Computed values

Task: estimate the PBE+D3(BJ) result for PSe (P-3m1) (+2.25% uniaxial strain along [11-20]).
Answer: mean lateral strain ε_lat -0.758 %

Task: estimate the GFN1-xTB (tight binding) result for Ge5Si9 (#8) ([001]–[010] shear strain: +2.4%).
Answer: ΔE vs. the undeformed cell 1.994 meV/atom and τ 1.160 GPa

Q: What does r²SCAN give for NbAl (Cmme)?
A: The density is 5.897 g cm⁻³, the ⟨dNN⟩ is 2.733 angstrom, the lattice parameter a is 3.642 angstrom, the lattice parameter b is 4.354 angstrom, the unit-cell edge length c is 8.515 angstrom and the ⟨d⟩ from the Nb site to its 14 NNs is 3.041 angstrom.

Task: estimate the PBE+D3(BJ) result for Cu2WS2Se2 (#42).
Answer: longest Se–neighbour distance in the first coordination sphere 2.433 angstrom

Task: estimate the WC result for LuScF6 (#164).
Answer: hole effective mass (harmonic mean over directions) 2.687 mₑ

Task: estimate the r²SCAN result for In2AlBi3 (#156) (same cell size and shape as In2AlSb3).
Answer: B0 57 GPa

In experiments on unstrained Si3N4 (P63/m), the volume is 10.39 Å³/atom (200 K, diffraction).
Q: What does SevenNet-l3i5+D3(BJ) (machine-learned potential) give for willemite-II Si3N4 (#220) ((111) biaxial strain, ε = -1%)?
A: The mean atomic volume is 9 Å^3/atom.

Task: estimate the PBE result for NaAgCl2 (#164) ((0001) biaxial strain, ε = -2.25%).
Answer: theoretical band gap 1.7 eV

Task: estimate the LDA result for SnGe (I212121) (-2.4% biaxial strain in the (001) plane, other dimensions held).
Answer: D(E) averaged from about 0.2 eV below to about 0.2 eV above EF 0.042 states/eV per atom

Task: estimate the PBEsol result for ZrSi3C2Ge2 (#160) (at a pressure of 12 GPa).
Answer: volumetric strain -8.078 %

Task: estimate the revTPSS result for Hg3ZnSSe3 (R3m) (on the lattice of Cd3ZnSSe3) (remark: doubtful: the gap is so narrow that the bands may be crossed or inverted).
Answer: theoretical lowest direct band-gap energy E_dir 0.025 eV

Task: estimate the PBE result for GaAlAs2 (#156).
Answer: theoretical lowest direct band-gap energy E_dir 0.588 eV

Q: What does PET-MAD-S 1.6 (machine-learned potential) give for Hf3Nb3CN5 (#10) (remark: without LO-TO splitting)?
A: The highest Γ-point phonon frequency is 646 cm⁻¹.

Task: estimate the PBE result for Cr3Ga2C (#213).
Answer: lattice parameter a 6.528 angstrom

Q: What does LDA give for ReSTe (#187)?
A: The D(E) averaged from about 0.2 eV below to about 0.2 eV above EF is 0.864 states/eV per atom and the maximum local spin moment is 0.000 μ_B.

Q: What does PBE+D3(BJ) give for Mg3SbBi (#156)?
A: The lowest zone-center optical phonon frequency (negative if imaginary) is 66.90 cm⁻¹.